Relaxed structures from a DFT study of Re on In's site in In2O3 (Ia-3)

They can include metastable forms and reference structures, such as a clean host or a free molecule. Learned potentials proposed many of the starting structures, and made any amorphous part.

A periodic cell (In31O48Re), relaxed in r2SCAN with forces of up to 0.21 eV/Å left:
80
Lattice="0 0 -10.1568 0 10.1568 0 10.1568 0 0" pbc="T T T"
In 2.513 2.872 -10.145
O 6.49 3.736 -9.182
O 1.411 6.456 -9.174
O 8.778 8.81 -9.192
O 3.557 1.195 -9.063
O 9.178 1.421 -8.828
O 0.958 3.666 -8.823
O 6.017 6.517 -8.845
O 6.399 0.973 -8.74
O 3.728 4.049 -8.726
O 8.795 6.043 -8.738
O 4.045 8.835 -8.748
O 1.394 9.285 -8.644
In 5.087 2.525 -7.941
In 10.133 7.595 -7.947
In 2.196 5.074 -7.624
In 7.261 5.072 -7.624
Re 2.85 10.148 -7.636
In 7.957 10.151 -7.626
In 10.146 2.538 -7.296
In 5.084 7.621 -7.305
O 1.398 0.889 -6.562
O 4.017 1.338 -6.498
O 8.802 4.099 -6.514
O 3.726 6.1 -6.519
O 6.396 9.175 -6.515
O 6.019 3.632 -6.403
O 0.958 6.478 -6.421
O 9.173 8.72 -6.422
O 3.552 8.945 -6.2
O 8.773 1.332 -6.057
O 1.416 3.697 -6.067
O 6.491 6.412 -6.068
In 5.086 0.009 -5.08
In 2.53 2.189 -5.069
In 7.624 2.873 -5.082
In 5.074 5.09 -5.078
In 10.145 5.061 -5.08
In 2.514 7.278 -5.1
In 7.61 7.942 -5.078
In 10.155 10.131 -5.076
O 6.51 1.338 -4.122
O 3.648 3.744 -4.123
O 8.724 6.407 -4.116
O 1.443 8.806 -4.111
O 0.967 1.409 -3.758
O 4.087 6.525 -3.767
O 6.038 8.725 -3.755
O 3.743 0.979 -3.669
O 9.185 3.643 -3.747
O 6.411 4.108 -3.659
O 1.33 6.037 -3.665
O 8.82 9.172 -3.655
In 5.081 2.547 -2.885
In -0.001 7.606 -2.879
In 7.282 10.153 -2.551
In 2.867 5.072 -2.548
In 7.954 5.073 -2.547
In 2.213 10.152 -2.545
In 0.001 2.542 -2.211
In 5.085 7.599 -2.213
O 8.817 0.979 -1.441
O 1.331 4.109 -1.424
O 6.411 6.037 -1.434
O 3.748 9.166 -1.433
O 6.042 1.423 -1.345
O 4.085 3.617 -1.326
O 9.184 6.505 -1.344
O 0.971 8.739 -1.323
O 1.444 1.338 -0.972
O 8.725 3.742 -0.977
O 3.651 6.399 -0.974
O 6.517 8.811 -0.975
In 10.147 0.015 -0.022
In 7.612 2.207 -0.014
In 5.074 5.056 -0.015
In 10.145 5.085 -0.01
In 7.621 7.273 -0.012
In 2.541 7.952 -0.023
In 5.093 10.145 -0.026

A periodic cell (In31O48Re, atomic moments summing to 1.9 μB), relaxed in r2SCAN with forces of up to 0.40 eV/Å left:
80
Lattice="0 0 -10.1568 0 10.1568 0 10.1568 0 0" pbc="T T T"
O 6.504 3.737 -9.178
O 1.419 6.467 -9.168
O 8.795 8.814 -9.184
O 3.496 1.196 -9.031
O 9.185 1.417 -8.825
O 0.961 3.678 -8.822
O 6.028 6.516 -8.849
O 6.39 0.976 -8.732
O 3.736 4.041 -8.727
O 8.802 6.041 -8.737
O 4.052 8.834 -8.747
O 1.442 9.272 -8.634
In 5.108 2.548 -7.93
In 10.124 7.58 -7.932
Re 2.862 0.008 -7.627
In 2.205 5.077 -7.619
In 7.27 5.077 -7.621
In 7.959 10.155 -7.619
In 10.126 2.57 -7.305
In 5.103 7.609 -7.311
O 1.438 0.886 -6.597
O 4.051 1.334 -6.494
O 8.803 4.111 -6.506
O 3.735 6.115 -6.512
O 6.383 9.182 -6.508
O 6.029 3.642 -6.391
O 0.961 6.473 -6.416
O 9.181 8.735 -6.414
O 3.481 8.966 -6.223
O 8.792 1.339 -6.055
O 1.419 3.687 -6.069
O 6.503 6.419 -6.066
In 5.106 0.014 -5.072
In 2.553 2.214 -5.054
In 7.634 2.882 -5.074
In 5.09 5.105 -5.065
In 10.149 5.061 -5.073
In 2.502 7.257 -5.08
In 7.617 7.942 -5.069
In 10.143 10.136 -5.051
O 6.52 1.344 -4.118
O 3.665 3.752 -4.114
O 8.733 6.411 -4.11
O 1.448 8.815 -4.109
O 0.985 1.413 -3.766
O 4.089 6.535 -3.756
O 6.035 8.73 -3.752
O 3.756 0.969 -3.68
O 9.193 3.645 -3.743
O 6.423 4.113 -3.653
O 1.329 6.038 -3.651
O 8.819 9.17 -3.638
In 5.095 2.553 -2.882
In 0.004 7.609 -2.869
In 7.281 0 -2.543
In 2.873 5.077 -2.542
In 7.964 5.078 -2.542
In 2.223 10.155 -2.541
In 0.005 2.548 -2.212
In 5.097 7.601 -2.203
O 8.819 0.987 -1.444
O 1.33 4.118 -1.429
O 6.423 6.039 -1.431
O 3.758 9.183 -1.406
O 6.036 1.423 -1.333
O 4.088 3.615 -1.325
O 9.193 6.512 -1.34
O 0.985 8.745 -1.309
O 1.451 1.34 -0.969
O 8.735 3.745 -0.975
O 3.667 6.399 -0.969
O 6.524 8.811 -0.967
In 10.142 0.018 -0.03
In 7.62 2.214 -0.015
In 2.502 2.901 0
In 5.09 5.05 -0.018
In 10.15 5.093 -0.01
In 7.633 7.272 -0.009
In 2.556 7.938 -0.028
In 5.114 10.139 -0.015

A periodic cell (In31O48Re, charge +1, net moment 1 μB), relaxed in HSE06 with forces of up to 0.49 eV/Å left:
80
Lattice="0 0 -10.1568 0 10.1568 0 10.1568 0 0" pbc="T T T"
O 6.496 3.733 -9.176
O 1.416 6.476 -9.167
O 8.802 8.812 -9.181
O 3.494 1.182 -9.008
O 9.184 1.415 -8.822
O 0.962 3.684 -8.819
O 6.03 6.511 -8.842
O 6.389 0.976 -8.734
O 3.729 4.036 -8.73
O 8.799 6.046 -8.738
O 4.053 8.837 -8.738
O 1.463 9.282 -8.625
In 5.107 2.549 -7.933
In 10.126 7.582 -7.934
Re 2.872 -0.001 -7.621
In 7.965 -0.001 -7.62
In 2.2 5.078 -7.619
In 7.269 5.076 -7.62
In 10.129 2.571 -7.305
In 5.106 7.607 -7.307
O 1.461 0.879 -6.609
O 4.051 1.322 -6.502
O 8.801 4.108 -6.502
O 3.729 6.121 -6.509
O 6.388 9.181 -6.506
O 6.029 3.644 -6.397
O 0.962 6.47 -6.42
O 9.182 8.739 -6.418
O 3.49 8.974 -6.236
O 8.8 1.342 -6.058
O 1.417 3.682 -6.071
O 6.496 6.422 -6.065
In 5.113 0.019 -5.073
In 2.552 2.209 -5.057
In 7.634 2.885 -5.074
In 5.086 5.101 -5.066
In 10.148 5.062 -5.073
In 2.498 7.253 -5.082
In 7.617 7.944 -5.069
In 10.147 10.135 -5.057
O 6.517 1.348 -4.114
O 3.665 3.747 -4.113
O 8.736 6.415 -4.109
O 1.446 8.81 -4.111
O 0.986 1.406 -3.769
O 4.086 6.532 -3.757
O 6.035 8.737 -3.75
O 3.753 0.969 -3.689
O 9.191 3.649 -3.74
O 6.422 4.111 -3.657
O 1.332 6.04 -3.656
O 8.817 9.171 -3.647
In 5.092 2.552 -2.881
In 0.002 7.609 -2.871
In 2.22 -0.001 -2.542
In 2.873 5.077 -2.542
In 7.963 5.078 -2.542
In 7.28 10.156 -2.542
In 0.003 2.546 -2.211
In 5.093 7.603 -2.203
O 8.816 0.986 -1.436
O 1.332 4.115 -1.425
O 6.422 6.043 -1.426
O 3.753 9.186 -1.397
O 6.035 1.417 -1.334
O 4.086 3.621 -1.325
O 9.191 6.507 -1.343
O 0.986 8.75 -1.312
O 1.447 1.344 -0.971
O 8.736 3.741 -0.976
O 3.666 6.407 -0.971
O 6.517 8.807 -0.968
In 10.145 0.021 -0.028
In 7.618 2.211 -0.014
In 2.498 2.902 0
In 5.086 5.054 -0.017
In 10.148 5.093 -0.01
In 7.634 7.27 -0.009
In 2.554 7.944 -0.027
In 5.114 10.137 -0.012

A periodic cell (In31O48Re), relaxed in HSE06 with forces of up to 0.12 eV/Å left:
80
Lattice="0 0 -10.1568 0 10.1568 0 10.1568 0 0" pbc="T T T"
In 2.504 2.881 -10.152
O 6.484 3.735 -9.182
O 1.404 6.462 -9.171
O 8.796 8.809 -9.187
O 3.542 1.181 -9.031
O 9.183 1.414 -8.823
O 0.958 3.67 -8.82
O 6.016 6.514 -8.844
O 6.402 0.978 -8.739
O 3.721 4.039 -8.73
O 8.788 6.045 -8.741
O 4.037 8.848 -8.738
O 1.445 9.295 -8.634
In 5.091 2.528 -7.94
In 10.132 7.589 -7.947
In 2.188 5.074 -7.623
In 7.256 5.073 -7.623
Re 2.865 10.146 -7.638
In 7.961 10.152 -7.625
In 10.145 2.543 -7.295
In 5.088 7.62 -7.308
O 1.434 0.885 -6.574
O 4.017 1.322 -6.51
O 8.795 4.097 -6.51
O 3.719 6.112 -6.517
O 6.397 9.17 -6.514
O 6.019 3.637 -6.406
O 0.957 6.473 -6.422
O 9.177 8.726 -6.428
O 3.531 8.962 -6.233
O 8.784 1.334 -6.061
O 1.41 3.692 -6.071
O 6.484 6.415 -6.07
In 5.091 0.008 -5.082
In 2.537 2.189 -5.071
In 7.624 2.876 -5.082
In 5.073 5.091 -5.076
In 10.14 5.06 -5.079
In 2.505 7.266 -5.091
In 7.612 7.944 -5.08
In 0.003 10.132 -5.077
O 6.507 1.338 -4.123
O 3.652 3.741 -4.12
O 8.725 6.41 -4.113
O 1.441 8.803 -4.112
O 0.975 1.407 -3.76
O 4.081 6.521 -3.764
O 6.038 8.728 -3.755
O 3.743 0.974 -3.679
O 9.18 3.647 -3.744
O 6.411 4.104 -3.662
O 1.325 6.037 -3.664
O 8.817 9.174 -3.662
In 5.08 2.543 -2.887
In 10.152 7.61 -2.88
In 2.864 5.069 -2.548
In 7.952 5.074 -2.547
In 2.212 10.153 -2.546
In 7.278 10.153 -2.549
In 10.153 2.54 -2.211
In 5.083 7.601 -2.211
O 8.813 0.98 -1.434
O 1.326 4.108 -1.423
O 6.412 6.042 -1.43
O 3.748 9.169 -1.424
O 6.038 1.418 -1.342
O 4.081 3.618 -1.329
O 9.181 6.502 -1.347
O 0.977 8.744 -1.322
O 1.442 1.341 -0.974
O 8.724 3.738 -0.979
O 3.654 6.399 -0.977
O 6.512 8.81 -0.97
In 10.152 0.019 -0.023
In 7.613 2.204 -0.011
In 5.073 5.055 -0.017
In 10.14 5.083 -0.011
In 7.623 7.27 -0.011
In 2.546 7.948 -0.028
In 5.096 10.143 -0.021

A periodic cell (In31O48Re, net moment 2 μB), relaxed in HSE06 with forces of up to 0.33 eV/Å left:
80
Lattice="0 0 -10.1568 0 10.1568 0 10.1568 0 0" pbc="T T T"
O 6.489 3.74 -9.192
O 1.412 6.451 -9.181
O 8.788 8.817 -9.186
O 3.506 1.273 -9.129
O 9.181 1.415 -8.819
O 0.953 3.676 -8.825
O 6.018 6.519 -8.834
O 6.395 0.98 -8.743
O 3.721 4.073 -8.74
O 8.792 6.053 -8.739
O 4.084 8.847 -8.747
O 1.454 9.231 -8.683
In 5.073 2.544 -7.971
In 10.153 7.603 -7.954
In 2.187 5.074 -7.624
In 7.26 5.073 -7.624
Re 2.912 10.149 -7.629
In 7.955 10.153 -7.624
In 0 2.54 -7.294
In 5.073 7.604 -7.28
O 1.451 0.92 -6.56
O 4.081 1.309 -6.5
O 8.794 4.092 -6.511
O 3.722 6.076 -6.508
O 6.392 9.17 -6.505
O 6.019 3.631 -6.417
O 0.952 6.469 -6.424
O 9.178 8.73 -6.43
O 8.786 1.328 -6.062
O 1.415 3.701 -6.067
O 6.491 6.409 -6.059
O 3.5 8.874 -6.126
In 2.541 2.19 -5.078
In 7.619 2.866 -5.09
In 5.075 5.08 -5.077
In 10.137 5.059 -5.083
In 2.502 7.258 -5.083
In 7.618 7.944 -5.081
In 0.018 10.13 -5.089
In 5.081 10.129 -5.067
O 6.499 1.328 -4.127
O 3.65 3.733 -4.122
O 8.724 6.41 -4.11
O 1.421 8.8 -4.094
O 0.974 1.41 -3.767
O 4.088 6.509 -3.75
O 3.739 0.961 -3.683
O 9.175 3.643 -3.747
O 6.413 4.097 -3.665
O 1.323 6.036 -3.66
O 6.042 8.717 -3.743
O 8.814 9.178 -3.663
In 5.076 2.54 -2.893
In 10.146 7.614 -2.875
In 2.869 5.073 -2.546
In 7.948 5.074 -2.547
In 2.196 10.153 -2.545
In 7.279 10.152 -2.546
In 10.147 2.534 -2.217
In 5.076 7.606 -2.2
O 8.813 0.972 -1.428
O 1.323 4.112 -1.43
O 6.413 6.05 -1.429
O 3.739 9.182 -1.413
O 6.04 1.427 -1.349
O 4.088 3.637 -1.343
O 9.175 6.506 -1.345
O 0.973 8.738 -1.32
O 1.422 1.347 -0.996
O 8.724 3.738 -0.983
O 3.648 6.414 -0.969
O 6.5 8.82 -0.964
In 0.016 0.018 -0.004
In 5.08 0.018 -0.026
In 7.618 2.203 -0.011
In 2.503 2.889 -0.009
In 5.073 5.068 -0.016
In 10.136 5.087 -0.009
In 7.619 7.281 -0.003
In 2.54 7.958 -0.015

A periodic cell (In31O48Re, net moment 2 μB), relaxed in HSE06 with forces of up to 0.51 eV/Å left:
80
Lattice="0 0 -10.1568 0 10.1568 0 10.1568 0 0" pbc="T T T"
O 6.499 3.737 -9.176
O 1.416 6.473 -9.165
O 8.803 8.813 -9.181
O 3.487 1.183 -9.01
O 9.182 1.416 -8.823
O 0.963 3.682 -8.821
O 6.03 6.514 -8.846
O 6.388 0.978 -8.733
O 3.732 4.036 -8.729
O 8.801 6.045 -8.739
O 4.049 8.842 -8.74
O 1.46 9.279 -8.623
In 5.108 2.55 -7.93
In 10.126 7.581 -7.931
Re 2.866 0.003 -7.624
In 2.204 5.078 -7.619
In 7.271 5.077 -7.621
In 7.962 10.155 -7.619
In 10.128 2.571 -7.307
In 5.106 7.608 -7.311
O 1.455 0.88 -6.611
O 4.049 1.324 -6.502
O 8.802 4.107 -6.504
O 3.732 6.123 -6.509
O 6.384 9.18 -6.506
O 6.031 3.643 -6.395
O 0.962 6.47 -6.418
O 9.18 8.737 -6.416
O 3.48 8.976 -6.239
O 8.801 1.341 -6.058
O 1.417 3.683 -6.072
O 6.499 6.419 -6.068
In 5.11 0.016 -5.072
In 2.553 2.212 -5.057
In 7.634 2.882 -5.074
In 5.087 5.102 -5.067
In 10.149 5.061 -5.073
In 2.499 7.256 -5.081
In 7.617 7.941 -5.069
In 10.147 10.134 -5.056
O 6.517 1.346 -4.116
O 3.665 3.748 -4.113
O 8.736 6.413 -4.107
O 1.446 8.813 -4.109
O 0.988 1.408 -3.77
O 4.085 6.532 -3.757
O 6.037 8.733 -3.751
O 3.754 0.968 -3.688
O 9.191 3.649 -3.742
O 6.422 4.109 -3.657
O 1.33 6.041 -3.654
O 8.819 9.17 -3.644
In 5.093 2.551 -2.881
In 0.003 7.61 -2.869
In 2.222 -0.001 -2.541
In 7.282 -0.001 -2.542
In 2.872 5.077 -2.542
In 7.962 5.077 -2.542
In 0.004 2.547 -2.214
In 5.094 7.602 -2.204
O 8.818 0.988 -1.438
O 1.33 4.115 -1.426
O 6.422 6.043 -1.428
O 3.755 9.184 -1.399
O 6.037 1.419 -1.333
O 4.084 3.618 -1.325
O 9.191 6.508 -1.341
O 0.987 8.749 -1.307
O 1.449 1.343 -0.972
O 8.737 3.742 -0.978
O 3.667 6.404 -0.97
O 6.52 8.81 -0.968
In 10.145 0.021 -0.028
In 7.619 2.214 -0.014
In 2.499 2.9 0
In 5.088 5.053 -0.017
In 10.148 5.093 -0.01
In 7.634 7.273 -0.009
In 2.555 7.941 -0.026
In 5.114 10.139 -0.013

A periodic cell (In31O48Re), relaxed in DD-RSH-CAM with forces of up to 0.19 eV/Å left:
80
Lattice="0 0 -10.1568 0 10.1568 0 10.1568 0 0" pbc="T T T"
In 2.508 2.873 -10.147
O 6.477 3.732 -9.178
O 1.402 6.459 -9.173
O 8.791 8.807 -9.187
O 3.563 1.198 -9.05
O 9.178 1.413 -8.82
O 0.961 3.674 -8.817
O 6.021 6.509 -8.836
O 6.408 0.979 -8.745
O 3.719 4.043 -8.736
O 8.789 6.051 -8.745
O 4.043 8.841 -8.745
O 1.425 9.287 -8.646
In 10.14 7.598 -7.951
In 5.083 2.521 -7.941
In 2.188 5.074 -7.624
In 7.26 5.072 -7.624
Re 2.872 10.146 -7.638
In 7.961 10.152 -7.625
In 10.15 2.537 -7.292
In 5.082 7.626 -7.306
O 1.421 0.892 -6.561
O 4.019 1.329 -6.501
O 8.795 4.093 -6.505
O 3.718 6.106 -6.512
O 6.405 9.169 -6.508
O 6.023 3.642 -6.413
O 0.96 6.47 -6.427
O 9.173 8.728 -6.431
O 3.556 8.944 -6.213
O 8.783 1.338 -6.062
O 1.407 3.692 -6.069
O 6.479 6.417 -6.072
In 5.087 0.009 -5.087
In 2.534 2.184 -5.075
In 7.621 2.873 -5.083
In 5.071 5.086 -5.08
In 10.143 5.062 -5.081
In 2.509 7.274 -5.098
In 7.612 7.945 -5.082
In 0.006 10.133 -5.084
O 6.5 1.341 -4.117
O 3.655 3.736 -4.115
O 8.729 6.413 -4.111
O 1.432 8.799 -4.107
O 0.975 1.403 -3.756
O 4.082 6.512 -3.762
O 6.042 8.735 -3.751
O 3.738 0.978 -3.68
O 9.177 3.653 -3.742
O 6.413 4.101 -3.667
O 1.33 6.041 -3.671
O 8.815 9.172 -3.669
In 5.078 2.541 -2.885
In 10.153 7.609 -2.88
In 2.863 5.071 -2.547
In 7.951 5.074 -2.547
In 2.209 10.152 -2.546
In 7.282 10.153 -2.55
In 10.153 2.539 -2.211
In 5.08 7.604 -2.212
O 8.812 0.98 -1.426
O 1.331 4.104 -1.417
O 6.413 6.045 -1.426
O 3.742 9.167 -1.422
O 6.043 1.412 -1.346
O 4.081 3.628 -1.332
O 9.178 6.496 -1.35
O 0.977 8.747 -1.327
O 1.433 1.345 -0.98
O 8.729 3.735 -0.982
O 3.657 6.406 -0.981
O 6.505 8.807 -0.976
In 0 0.016 -0.015
In 7.613 2.204 -0.009
In 5.07 5.061 -0.013
In 10.141 5.082 -0.009
In 7.621 7.273 -0.01
In 2.542 7.956 -0.02
In 5.092 10.143 -0.015

A periodic cell (In31O48Re, net moment 4 μB), relaxed in DD-RSH-CAM with forces of up to 0.12 eV/Å left:
80
Lattice="0 0 -10.1568 0 10.1568 0 10.1568 0 0" pbc="T T T"
O 6.483 3.734 -9.189
O 1.406 6.452 -9.179
O 8.791 8.812 -9.183
O 3.513 1.282 -9.124
O 6.401 0.982 -8.751
O 9.179 1.41 -8.816
O 0.955 3.682 -8.819
O 6.023 6.51 -8.825
O 3.723 4.072 -8.743
O 8.791 6.054 -8.748
O 4.085 8.863 -8.732
O 1.465 9.224 -8.689
In 5.077 2.542 -7.971
In 10.155 7.604 -7.956
In 2.189 5.073 -7.624
In 7.262 5.074 -7.625
Re 2.92 10.152 -7.625
In 7.957 10.152 -7.624
In 10.155 2.543 -7.293
In 5.078 7.606 -7.278
O 1.459 0.922 -6.562
O 4.084 1.289 -6.516
O 8.791 4.091 -6.503
O 3.723 6.077 -6.503
O 6.4 9.168 -6.495
O 6.023 3.638 -6.425
O 0.955 6.464 -6.43
O 9.179 8.736 -6.432
O 8.79 1.335 -6.065
O 1.407 3.696 -6.069
O 6.484 6.413 -6.06
O 3.511 8.864 -6.129
In 2.536 2.184 -5.081
In 7.618 2.869 -5.088
In 5.072 5.077 -5.078
In 10.141 5.061 -5.081
In 2.503 7.26 -5.085
In 7.617 7.945 -5.078
In 0.011 10.133 -5.088
In 5.081 10.134 -5.074
O 6.492 1.334 -4.123
O 3.656 3.72 -4.123
O 8.731 6.413 -4.108
O 1.406 8.799 -4.094
O 0.973 1.402 -3.765
O 3.733 0.961 -3.695
O 9.174 3.651 -3.743
O 6.416 4.096 -3.672
O 1.332 6.041 -3.669
O 4.086 6.499 -3.743
O 6.038 8.728 -3.74
O 8.806 9.173 -3.668
In 5.076 2.541 -2.894
In 10.146 7.611 -2.877
In 2.87 5.074 -2.546
In 7.949 5.074 -2.546
In 2.192 10.152 -2.547
In 7.278 10.152 -2.546
In 10.146 2.537 -2.215
In 5.076 7.607 -2.198
O 8.805 0.976 -1.422
O 6.037 1.417 -1.353
O 1.332 4.107 -1.421
O 6.416 6.05 -1.422
O 3.733 9.185 -1.399
O 4.085 3.648 -1.349
O 9.173 6.498 -1.348
O 0.973 8.746 -1.326
O 1.407 1.349 -1
O 8.73 3.734 -0.985
O 3.657 6.426 -0.968
O 6.492 8.814 -0.968
In 0.011 0.015 -0.004
In 5.082 0.014 -0.02
In 7.617 2.203 -0.014
In 2.502 2.888 -0.006
In 5.072 5.07 -0.013
In 10.14 5.087 -0.012
In 7.618 7.279 -0.004
In 2.534 7.962 -0.013

A periodic cell (In31O48Re, charge +1, net moment 3 μB), relaxed in DD-RSH-CAM:
80
Lattice="0 0 -10.1568 0 10.1568 0 10.1568 0 0" pbc="T T T"
O 6.486 3.732 -9.175
O 1.408 6.481 -9.166
O 8.815 8.81 -9.18
O 3.503 1.177 -8.992
O 9.177 1.415 -8.819
O 0.96 3.698 -8.817
O 6.034 6.505 -8.835
O 6.394 0.979 -8.741
O 3.723 4.03 -8.736
O 8.795 6.051 -8.744
O 4.065 8.844 -8.735
O 1.481 9.28 -8.629
In 5.106 2.549 -7.934
In 10.128 7.581 -7.934
In 7.971 -0.001 -7.62
In 2.2 5.078 -7.619
In 7.268 5.077 -7.62
Re 2.867 10.156 -7.622
In 10.131 2.571 -7.305
In 5.107 7.607 -7.307
O 1.479 0.879 -6.607
O 4.064 1.315 -6.505
O 8.795 4.102 -6.498
O 3.724 6.129 -6.503
O 6.393 9.177 -6.498
O 6.033 3.65 -6.405
O 0.96 6.456 -6.422
O 9.176 8.738 -6.421
O 3.501 8.979 -6.252
O 8.813 1.344 -6.059
O 1.409 3.677 -6.071
O 6.488 6.423 -6.066
In 5.12 0.027 -5.074
In 2.551 2.202 -5.063
In 7.633 2.884 -5.073
In 5.083 5.095 -5.068
In 10.143 5.059 -5.069
In 2.493 7.248 -5.082
In 7.615 7.943 -5.067
In 10.152 10.129 -5.062
O 6.513 1.352 -4.11
O 3.667 3.739 -4.11
O 8.739 6.418 -4.104
O 1.439 8.8 -4.106
O 0.989 1.397 -3.769
O 4.083 6.523 -3.755
O 3.748 0.969 -3.698
O 9.184 3.655 -3.737
O 6.422 4.106 -3.663
O 1.333 6.04 -3.662
O 6.037 8.747 -3.746
O 8.816 9.17 -3.655
In 5.09 2.551 -2.88
In -0.001 7.609 -2.87
In 2.219 0 -2.541
In 7.285 -0.001 -2.542
In 2.874 5.077 -2.542
In 7.958 5.078 -2.542
In -0.001 2.547 -2.213
In 5.09 7.604 -2.204
O 8.815 0.988 -1.427
O 1.333 4.115 -1.419
O 6.422 6.048 -1.421
O 3.749 9.185 -1.388
O 6.036 1.406 -1.338
O 4.083 3.63 -1.328
O 9.185 6.502 -1.346
O 0.989 8.759 -1.312
O 1.439 1.355 -0.977
O 8.739 3.738 -0.98
O 3.668 6.416 -0.973
O 6.514 8.803 -0.972
In 10.15 0.027 -0.022
In 7.615 2.213 -0.016
In 2.493 2.907 0
In 5.083 5.06 -0.016
In 10.143 5.096 -0.014
In 7.633 7.27 -0.01
In 2.552 7.952 -0.021
In 5.12 10.129 -0.009

A periodic cell (In31O48Re, net moment 2 μB), relaxed in DD-RSH-CAM with forces of up to 0.20 eV/Å left:
80
Lattice="0 0 -10.1568 0 10.1568 0 10.1568 0 0" pbc="T T T"
O 6.49 3.737 -9.184
O 1.413 6.455 -9.174
O 8.797 8.816 -9.178
O 3.513 1.283 -9.116
O 9.184 1.414 -8.812
O 0.962 3.685 -8.815
O 6.03 6.513 -8.82
O 6.405 0.985 -8.747
O 3.73 4.074 -8.739
O 8.799 6.059 -8.742
O 4.094 8.862 -8.731
O 1.47 9.228 -8.681
In 5.084 2.546 -7.965
In 0.004 7.608 -7.95
Re 2.924 -0.001 -7.621
In 7.964 -0.001 -7.62
In 2.195 5.078 -7.62
In 7.269 5.077 -7.62
In 0.005 2.546 -7.289
In 5.084 7.61 -7.275
O 1.467 0.928 -6.558
O 4.092 1.297 -6.509
O 8.799 4.094 -6.499
O 3.73 6.083 -6.5
O 6.404 9.172 -6.492
O 6.03 3.643 -6.42
O 0.962 6.468 -6.425
O 9.183 8.74 -6.428
O 8.797 1.339 -6.06
O 1.414 3.701 -6.064
O 6.491 6.418 -6.057
O 3.51 8.872 -6.127
In 2.543 2.189 -5.076
In 7.624 2.874 -5.083
In 5.08 5.083 -5.073
In 10.146 5.065 -5.076
In 2.508 7.264 -5.081
In 7.622 7.947 -5.073
In 0.017 10.137 -5.083
In 5.088 10.141 -5.069
O 6.499 1.338 -4.118
O 3.663 3.725 -4.118
O 8.737 6.417 -4.104
O 1.412 8.803 -4.088
O 0.98 1.407 -3.761
O 3.739 0.965 -3.69
O 9.18 3.655 -3.739
O 6.423 4.101 -3.667
O 1.338 6.045 -3.664
O 4.092 6.504 -3.741
O 6.043 8.733 -3.737
O 8.812 9.178 -3.665
In 5.083 2.546 -2.889
In 10.152 7.614 -2.872
In 2.201 -0.001 -2.542
In 7.284 -0.001 -2.541
In 2.877 5.078 -2.542
In 7.955 5.078 -2.542
In 10.152 2.542 -2.21
In 5.084 7.609 -2.195
O 8.811 0.979 -1.417
O 1.338 4.112 -1.417
O 6.422 6.053 -1.418
O 3.74 9.188 -1.396
O 6.043 1.419 -1.347
O 4.091 3.65 -1.343
O 9.18 6.503 -1.344
O 0.98 8.75 -1.32
O 1.413 1.353 -0.996
O 8.737 3.739 -0.981
O 3.664 6.429 -0.965
O 6.499 8.817 -0.964
In 0.017 0.018 0
In 5.088 0.015 -0.014
In 7.623 2.208 -0.01
In 2.508 2.892 -0.002
In 5.08 5.073 -0.01
In 10.146 5.09 -0.007
In 7.625 7.281 0
In 2.543 7.966 -0.007
